Simulation summary

Crystal & Symmetry & System & observed & Functional & Volume per atom [Å³/atom] \\
\hline
InAu2Sn & F-43m & - & - & MACE-MPA-0 (machine-learned potential) & 22 \\
gallium(III) nitride & P-6m2 & - & GaN (P63mc): volume 11.52 Å³/atom (diffraction) & DFT-LDA & 13 \\
Y2CoGa8 & P4/mmm & +0.8% biaxial strain in the (110) plane & - & DFT-LDA & 17 \\
FeCo2Te4 & C2/m & at 10 GPa & - & DFT (PBE) & 18 \\
Ge2SbInSe5 & P3m1 & - & - & r²SCAN+rVV10 & 25 \\
In2GaAs3 & I-4m2 & -0.8% biaxial strain in the (001) plane & - & PET-OMat-S (machine-learned potential) & 27 \\
BaPbTiSnO6 & F-43m & - & - & DFT-LDA & 13 \\
MgFeGa4O8 & F-43m & at 9 GPa & - & DFT (PBEsol) & 10 \\
CoPd3GeSi3 & Pm & +2% biaxial strain in the (001) plane & - & DFT-LDA & 14 \\
CaEuAl8 & Cmmm & - & - & DFT (PBE) & 21 \\
Th2SbN2 & I4/mmm & -3% biaxial strain in the (001) plane & unstrained Th2SbN2 (I4/mmm): volume 22.25 Å³/atom (diffraction) & r2SCAN meta-GGA & 22 \\
SbSe2F & P4_2/mmc & - & - & SevenNet-0 (machine-learned potential) & 34 \\